compound & space group & system & measured & functional & remark & result \\
\hline
Cu2ZnSiSe2S2 & #5 & - & - & hybrid DFT (HSE06) & - & calculated Eg (direct) 2.05 eV; theoretical density 4.64 g/cm³; ΔE vs. competing phases 11 meV/atom \\
perovskite calcium titanate & #62 & - & - & DD-r²SCANH & - & smallest vertical gap relative to the band gap Eg, both from DD-r2SCANH 0.00 eV \\
ZrO2 (zirconia) & #29 & - & volume = 11.28 Å³/atom (diffraction) & DFT (r2SCAN) & - & mean atomic volume 11.4 Å³/atom \\
Ni3RhZn4 (110) & #47 & no spin & - & DFT (r2SCAN) & - & γ_surf 2.01 J m⁻² \\
Ag2MgSnS4 & #111 & - & - & DFT (r2SCAN) & - & κ_lat along the a axis at room temperature from the phonon Boltzmann equation in r2SCAN 1.22 W/m-K; κph(300 K) parallel to b from the Peierls–Boltzmann equation at the r²SCAN level 1.22 W/m-K; r2SCAN BTE lattice thermal conductivity along c at room temperature 0.75 W/m-K; κ-weighted median phonon MFP (r2SCAN, BTE, 300 K) 6.7 nm; κL (avg., isotopically pure, 300 K, r2SCAN-BTE) 1.07 W/m-K; r2SCAN BTE 4ph share of heat-carrying phonon scattering at room temperature 33.6 % \\
CaSiTeO6 & P312 & temperature: 300, grain: 20, mass of: Ca, mass: 137.3 & - & Boltzmann equation in r²SCAN, with Ca's mass set to 137.3 & - & orientation-averaged phonon thermal conductivity at room temperature from the Boltzmann transport equation using r²SCAN and a modified mass for one element 10.37 W/m-K; r2SCAN Boltzmann-transport lattice thermal conductivity κl along the best-conducting direction at room temperature after mass substitution on one element 12.45 W/m-K; lattice thermal conductivity along the least conductive direction at room temperature (BTE, r2SCAN, one element's atomic mass modified) 6.21 W/m-K; ratio of maximum to minimum directional lattice thermal conductivity at room temperature from the Boltzmann transport equation with r2SCAN and an altered atomic mass for one element 2.01; isotopically pure average lattice thermal conductivity at room temperature (r2SCAN, BTE, one element's mass changed) 10.73 W/m-K; mean relative phonon linewidth at room temperature (BTE, r2SCAN, one element's mass changed) 0.81 % \\
K4MgCl6 & #229 & - & - & r²SCAN+rVV10 & - & G 11 GPa; Young modulus 26 GPa \\
Sr2Hf3O8 & #12 & gap: own, wavelength: 589, thickness: 500 & - & r²SCAN with independent particles and r²SCAN's gap, where absorption reaches 1 per μm & by direct transitions alone, 0.30 eV above the indirect gap & photon energy at α = 1 × 10⁴ cm⁻¹ 5.15 eV \\